When BaGd2ZnO5 (Pnma) is measured, the volume is 14.36 Å³/atom (diffraction). When BaGd2ZnO5 in Pnma is calculated with revPBE, the volume is 14.9 Å³/atom.
Measurements on TaCl4 (C2/m) find a volume of 24.57 Å³/atom (diffraction). When tantalum tetrachloride in C2/m is calculated with BLYP, the volume is 74.8 Å³/atom.
In the lab, ZrC (Fm-3m) shows a volume of 12.98 Å³/atom (298 K, diffraction). We ran r²SCAN, at 300 K with vibrations on cubic zirconium carbide and found that its volume is 13.2 Å³/atom.
We ran B3LYP on La5Ge3 in P6_3/mcm and found that its volume is 32.0 Å³/atom.
Experiment gives BiVO4 (Pbcn) a volume of 13.51 Å³/atom (diffraction). We ran HSEsol on tetragonal scheelite bismuth vanadate and found that its volume is 12.3 Å³/atom.
Measurements on RhSi (P21/c) find a volume of 13.04 Å³/atom (diffraction). When rhodium silicide in P2_1/c is calculated with SCAN, the volume is 12.9 Å³/atom.
Measurements on Na2MoO4 (Fd-3m) find a volume of 13.50 Å³/atom (298 K, diffraction). When sodium molybdate in Fd-3m is calculated with PBE+U, the volume is 14.0 Å³/atom.
Experimentally, LiBO2 (P21/c) has a volume of 9.26 Å³/atom (diffraction). We ran r²SCAN+D4 on lithium metaborate in P2_1/c and found that its volume is 9.0 Å³/atom.
Experiment gives LaPd3 (Pm-3m) a volume of 18.98 Å³/atom (diffraction). We ran BLYP on AuCu3-type LaPd3 and found that its volume is 20.3 Å³/atom.
In experiments on CoSe2 (Pa-3), the volume is 16.76 Å³/atom (diffraction). We ran PBE+U on cubic cobalt diselenide in Pa-3 and found that its volume is 17.9 Å³/atom.
When TiO2 (P42/mnm) is measured, the volume is 10.41 Å³/atom (diffraction). When rutile titanium dioxide in P4_2/mnm is calculated with GGA-PBEsol, the volume is 10.3 Å³/atom.
When Ba2YCu4O8 (Cmmm) is measured, the volume is 13.47 Å³/atom (diffraction). We ran HSE06+D3 on Y-124 (Y-124) and found that its volume is 13.2 Å³/atom.
Experiment gives Nd2Ti2O7 (P21) a volume of 12.25 Å³/atom (diffraction). When layered perovskite neodymium dititanate is calculated with LDA, the volume is 11.9 Å³/atom.
Measurements on Co2SiO4 (Pnma) find a volume of 10.54 Å³/atom (diffraction). We ran HSEsol on cobalt orthosilicate in Pnma and found that its volume is 10.2 Å³/atom.
Measurements on SrClF (P4/nmm) find a volume of 19.74 Å³/atom (diffraction). We ran r²SCAN+rVV10 on matlockite-type SrClF in P4/nmm and found that its volume is 19.4 Å³/atom.
When LiCl (Fm-3m) is measured, the volume is 17.00 Å³/atom (diffraction). We ran PBEsol, at 300 K with vibrations, on the crystal relaxed again in that on rocksalt lithium chloride and found that its volume is 17.0 Å³/atom.
When PbBi2S4 (Pnma) is measured, the volume is 25.19 Å³/atom (diffraction). We ran RPBE on PbBi2S4 in Pnma (remark: it relaxed far from the starting structure) and found that its volume is 28.9 Å³/atom.
Experiment gives RuSb2 (Pnnm) a volume of 21.05 Å³/atom (diffraction). When marcasite-type ruthenium diantimonide in Pnnm is calculated with revPBE, the volume is 22.1 Å³/atom.
Experimentally, ZnGeAs2 (I-42d) has a volume of 22.40 Å³/atom (diffraction). When chalcopyrite zinc germanium arsenide is calculated with revPBE+D3, the volume is 22.1 Å³/atom.
In the lab, Zr2Ag (I4/mmm) shows a volume of 21.08 Å³/atom (diffraction). When Zr2Ag in I4/mmm is calculated with r²SCAN+rVV10, the volume is 21.1 Å³/atom.
Measurements on CuO (C2/c) find a volume of 9.85 Å³/atom (diffraction). We ran BLYP on monoclinic cupric oxide in C2/c and found that its volume is 11.6 Å³/atom.
Measurements on CaCl2 (Pnnm) find a volume of 28.09 Å³/atom (diffraction). We ran r²SCANh on orthorhombic CaCl2 in Pnnm and found that its volume is 28.1 Å³/atom.
As measured, La2S3 (Pnma) has a volume of 25.78 Å³/atom (diffraction). We ran LDA on La2S3 in Pnma and found that its volume is 23.6 Å³/atom.
As measured, KEuPSe4 (P21/m) has a volume of 29.30 Å³/atom (173 K, diffraction). We ran BEEF-vdW on KEuPSe4 in P21/m and found that its volume is 31.4 Å³/atom.